DFT results

[LDA] Zn2PBr (space group R3m, no. 160), isolated sheet, 1 monolayer: formation energy = -0.44 eV/atom
[MACE-MPA-0 (machine-learned potential)] GeSiSO3 (space group P1, no. 1): formation energy = -1.86 eV/atom
[r²SCAN+SOC] TiMoN2 (space group P-3m1) (remark: doubtful: it includes the strain energy of another functional's geometry): formation energy = -1.11 eV/atom
[LDA] CdI2-type vanadium ditelluride (remark: doubtful: it includes the strain energy of another functional's geometry): formation energy = -0.30 eV/atom
[PBEsol] Cu2NiSn (space group P21/m): formation energy = -0.10 eV/atom; vs experiment: Cu2NiSn (alloy, Fm-3m): formation enthalpy = -56.39 kJ/mol, or -0.1461 eV/atom (298 K, tin solution drop calorimetry)
[PBE] HfGeTe4 (space group Cmc21): formation energy = -0.47 eV/atom
[r2SCAN] ordered AlSb0.75As0.25 (space group P-43m, no. 215): formation energy = -0.32 eV/atom
[PET-OMAD-S (machine-learned potential)] Zn3CdTe2Se2 (space group Cmm2): formation energy = -0.49 eV/atom
[PET-OMat-S (machine-learned potential)] TiW3Al2C2 (titanium tungsten aluminum carbide) (space group P3m1, no. 156): formation energy = -0.26 eV/atom
[MS2] Ga2PAs (space group Pmn21) (remark: doubtful: it includes the strain energy of another functional's geometry): formation energy = -0.36 eV/atom
[PET-MAD-S 1.6 (machine-learned potential)] Bi3Se4 (bismuth selenide) (space group R-3m, no. 166) (remark: doubtful: it includes the strain energy of another functional's geometry): formation energy = -0.33 eV/atom; vs experiment: formation enthalpy = -204.5 kJ/mol (powder, 298 K, EMF of concentration cells)
[PET-OMAD-S (machine-learned potential)] TlGaSeTe (space group Fmmm): formation energy = -0.42 eV/atom
[PBEsol] Ba2CaB2O6 (space group C2/m, no. 12): formation energy = -2.94 eV/atom
[PBEsol] wurtzite magnesium selenide (space group P63mc, no. 186): formation energy = -1.22 eV/atom; vs experiment: MgSe (rocksalt, Fm-3m): formation enthalpy = -272.3 kJ/mol (298 K)
[PBEsol] ordered Sn0.5Si0.5O2 (space group Pmn21, no. 31) (remark: doubtful: it includes the strain energy of another functional's geometry): formation energy = -1.99 eV/atom
[PBE] TiSiC2 (space group P3m1, no. 156): formation energy = -0.16 eV/atom
[PET-MAD-S 1.6+D3(BJ) (machine-learned potential)] ordered In0.5Ga0.5S (space group P3m1, no. 156): formation energy = -0.77 eV/atom
[rVV10] MgSiTe3 (space group R3m): formation energy = -0.15 eV/atom
[PBEsol] Pd4Te3SeS4 (space group P1, no. 1): formation energy = -0.28 eV/atom
[PBE] MgSn2Pb2Se3Te2 (space group Cm, no. 8): formation energy = -0.53 eV/atom
[PBEsol] Y2CdP2Br2 (space group R3m): formation energy = -1.21 eV/atom
[SevenNet-0 (machine-learned potential)] tetragonal chromium monoboride: formation energy = -0.62 eV/atom; vs experiment: CrB (Cmcm): formation enthalpy = -75.3 kJ/mol (298.15 K)
[r2SCAN] ordered SnSe0.625S0.375 (space group Cm, no. 8) (remark: doubtful: it includes the strain energy of another functional's geometry): formation energy = -0.45 eV/atom
[vdW-DF-C09] BaZrAl4SiGe3 (space group Pm, no. 6): formation energy = -0.28 eV/atom